MoF6·H2O (space group Cm) by r²SCAN+rVV10 => energy of formation -2.2 eV/atom
tetragonal Co$_8$Sn intermetallic (space group No. 139) by r2SCAN => volume 12 Å³/atom
tetragonal Fe$_9$Ni$_2$Ir$_5$ intermetallic (space group No. 123), (211) surface plane by r2SCAN => surface energy 2.4 J/m2
tetragonal Mn$_2$Cu intermetallic (space group No. 139), (105) surface plane by r2SCAN => surface energy 2.1 J/m2
CuZrNS (space group Pmn21) by r2SCAN => density 5.23 g/cm³, cohesive energy 5.60 eV/atom
YCo2Cu3 (space group Pmma) by r2SCAN => bulk modulus 122 GPa
cubic LaTbMgAl intermetallic (space group No. 216) by r2SCAN => shear modulus 32 GPa, Young's modulus 80 GPa
orthorhombic holmium copper oxide Ho$_2$CuO$_4$ (space group No. 64) by HSE06 (remark: 4f levels left out) => calculated band gap 2.9 eV
AgHg2InTe4 (space group P-42m) by r²SCAN+rVV10 => shear modulus 13 GPa, Young's modulus 36 GPa
Cr2CoGa (space group P2/m) by r2SCAN => density 7.65 g/cm³, energy above competing phases 0 meV/atom, cohesive energy 3.73 eV/atom, states at Fermi level 0.37 per eV per atom
tetragonal lanthanum iron gallium germanide LaFeGa$_4$Ge$_2$ (space group No. 123) by r2SCAN => density 6.88 g/cm³, energy above competing phases 89 meV/atom, cohesive energy 3.75 eV/atom, states at Fermi level 0.31 per eV per atom
orthorhombic iridium silicide Ir$_3$Si$_4$ (space group No. 62) by r2SCAN => energy of formation -0.7 eV/atom
monoclinic gallium germanide Ga$_4$Ge$_3$ (space group No. 12) by r2SCAN => density 5.62 g/cm³, energy above competing phases 34 meV/atom, cohesive energy 3.25 eV/atom, states at Fermi level 0.18 per eV per atom
CoNiAs (space group Amm2) by r2SCAN => largest atomic moment 1.39 μB, magnetisation 0.00 T, size of the spin polarisation at Fermi level 0.00 %, lead of parallel spins over the best other order -96 meV per magnetic atom
trigonal yttrium nitride Y$_5$N$_4$ (space group No. 164) by r2SCAN (remark: the magnetic order is undecided) => net moment 0.0 μB/atom
takedaite (tricalcium borate) by HSE06 => calculated least direct gap 6.76 eV
MnFe (space group P4/mmm) by r2SCAN => shear modulus 67 GPa, Young's modulus 170 GPa
monoclinic bismuth scandium aluminum telluride BiSc$_2$AlTe$_5$ (space group No. 11) by r²SCAN+rVV10 => density 5.40 g/cm³, energy above competing phases 26 meV/atom, cohesive energy 3.98 eV/atom
ε-diindium trisulfide by r2SCAN => volume 22 Å³/atom; vs expt.: volume = 21.83 Å³/atom (diffraction)
Zn2TeSe (space group I-42d) by G0W0 with spin-orbit coupling => calculated band gap 2.4 eV; vs expt.: ZnSe0.5Te0.5 (alloy, F-43m): band gap = 2.3 eV
Ti4CN2 (space group R-3m), no spin by r²SCAN+rVV10 => volume 11 Å³/atom
tetragonal Sr$_2$YPSe$_6$ (space group No. 140) by r2SCAN => volume 28 Å³/atom
tetragonal Co$_4$Ni intermetallic (space group No. 87), (231) surface plane by r2SCAN => surface energy 2.6 J/m2
monoclinic lithium nickel cobalt oxide Li$_{10}$Ni$_7$Co$_3$O$_{20}$ (space group No. 12) by r²SCAN+U => calculated band gap 0.3 eV
TiCo2Pt (space group P4/mmm) by r2SCAN => density 11.61 g/cm³, cohesive energy 5.45 eV/atom, states at Fermi level 0.56 per eV per atom
Cs3RbCaCr3Br6Cl6 (space group R-3) by r²SCAN+rVV10 => density 3.97 g/cm³, energy above competing phases 16 meV/atom, cohesive energy 3.53 eV/atom
triclinic Bi$_2$TeSe$_5$ (space group No. 2) by r2SCAN => density 6.41 g/cm³, energy above competing phases 14 meV/atom, cohesive energy 2.69 eV/atom
La2MoN3 (space group C2/m) by r2SCAN => net moment 0.0 μB/atom
Sc2GaTiO5 (space group Cm) by r²SCAN+U => energy of formation -3.2 eV/atom
double perovskite barium lutetium tantalate, without spin polarization by HSE06 => energy of formation -3.3 eV/atom
monoclinic dicopper selenide (space group No. 12) by HSE06 => calculated least direct gap 0.69 eV, calculated band gap with spin-orbit coupling 0.66 eV; vs expt.: Cu2Se (fluorite, Fm-3m): band gap = 1.2 eV (300 K, direct, uncertain); Cu2Se (phase not stated): band gap = 1.4 eV (300 K, indirect)
cubic zinc cobalt molybdenum sulfide Zn$_2$Co$_3$MoS$_8$ (space group No. 215) by r2SCAN => net moment 0.0 μB/atom